DFT results

Rb4GeP4S12 in C2/c, No. 15 (at the r2SCAN+rVV10 geometry) was studied in HISS, where its computed band gap E_g equals 3.60 eV. In experiments on Rb4GeP4S12 (monoclinic), the band gap is 3.0 eV.
sulvanite (VCu3S4) (single point on the r2SCAN geometry) was studied in HISS, where its computed band gap E_g equals 2.37 eV. As measured, it has a band gap of 1.55 eV (powder, optical spectroscopy).
Within MS2, chalcanthite (CuSO4·5H2O) is found to have a computed band gap E_g of 1.78 eV.
ZnErCsTe3 in Cmcm, No. 63 was studied in PBE0 (remark: 4f levels left out), where its computed band gap E_g equals 2.80 eV. Experiment gives ZnErCsTe3 (Cmcm) a band gap of 2.12 eV (orthorhombic, approximate).
Ruddlesden–Popper Sr3Ti2O7 in I4/mmm (on the r2SCAN structure) was studied in HSE06, where its computed band gap E_g equals 3.43 eV. Experimentally, it has a band gap of 3.2 eV (layered perovskite).
Within PBE, Ta2SrO6 in Pnma, No. 62 is found to have a computed band gap E_g of 3.31 eV. Experiment gives Ta2SrO6 (Pnma) a band gap of 4.4 eV (orthorhombic).
CdHgSBr in Cmmm, No. 65 (at the r2SCAN+rVV10 geometry) was studied in PBEsol-1/2, where its computed band gap E_g equals 0.00 eV. As measured, CdHgSBr (orthorhombic) has a band gap of 2.41 eV.
UO2 in Fm-3m, No. 225 was studied in AM05, where its computed band gap E_g equals 0.00 eV. Measurements on it find a band gap of 2.1 eV (fluorite (cubic), single crystal, spectroscopic ellipsometry).
Within DD-RSH-CAM with spin-orbit coupling, vacancy-ordered double perovskite Rb2TeBr6 in Fm-3m, No. 225 (at the r2SCAN+rVV10 geometry) is found to have a computed band gap E_g of 3.19 eV. Experimentally, Rb2TeBr6 (Fm-3m) has an optical gap of 2.0 eV (300 K, diffuse reflectance).
Sr2SnS3F2 in Pnma (on the r2SCAN structure) was studied in DD-r²SCANH with spin-orbit coupling, where its computed band gap E_g equals 4.06 eV. In the lab, Sr2SnS3F2 (orthorhombic) shows a band gap of 3.06 eV.
SnGa4Se7 in Pc, No. 7 (at the r2SCAN+rVV10 geometry) was studied in G₀W₀@HSE06, where its computed band gap E_g equals 3.17 eV. When SnGa4Se7 (Pc) is measured, the band gap is 2.55 eV.
Li2SO4·H2O in P21 (on the r2SCAN structure) was studied in GLLB-SC, where its computed band gap E_g equals 10.31 eV.
BaZnP2O7 in P-1 was studied in HSE06+D3, where its computed band gap E_g equals 6.63 eV.
ZnYCsSe3 in Cmcm, No. 63 was studied in HSE06+D3, where its computed band gap E_g equals 2.98 eV. In experiments on ZnYCsSe3 (Cmcm), the band gap is 2.41 eV (orthorhombic, single crystal, (010) face).
MnBr2 in P-3m1, No. 164 was studied in SCAN, where its computed band gap E_g equals 3.07 eV. Experiment gives MnBr2 (P-3m1) a band gap of 5.1 eV (film, 2 layers, 1.7 K, scanning tunnelling spectroscopy).
Within mTASK, B2 TlCl (at the r2SCAN+rVV10 geometry) is found to have a computed band gap E_g of 4.06 eV. In the lab, it shows a band gap of 3.25 eV (CsCl structure, 4.2 K, indirect, X6+ to R6-).